According to SevenNet-0 (machine-learned potential), CaZnFe4O8 in R3m (-1.5% uniaxial strain along [1-100]) has a volume of 11.7 Å³ per atom. At the GGA-PBE level, NbO$_2$Br in P4/mmm, #123 shows a volume of 20.0 Å³ per atom. According to GGA-PBE, rutile MgF$_2$ in P4$_2$/mnm, #136 (relaxed from the Pnnm structure) has a volume of 11.4 Å³ per atom. In the lab, it shows a volume of 10.73 Å³/atom (diffraction). According to r²SCAN, Mo$_3$Si$_5$C$_8$ in P3m1, #156 (+1.5% equibiaxial strain in (0001)) has a volume of 11.6 Å³ per atom. At the GGA-PBEsol level, TaNbCo$_6$ in P4/mmm, #123 shows a volume of 11.6 Å³ per atom. According to r²SCAN, In in R$\bar{3}$m, #166 has a volume of 32.7 Å³ per atom. Experiment gives In (I4/mmm) a volume of 26.14 Å³/atom (diffraction). According to GGA-PBE, CdInGaSe$_4$ in I$\bar{4}$, #82 (-1.5% equibiaxial strain in (110)) has a volume of 27.8 Å³ per atom. According to LAK, Hf$_3$VCN$_3$ in Amm2, #38 (remark: doubtful) has a volume of 11.5 Å³ per atom.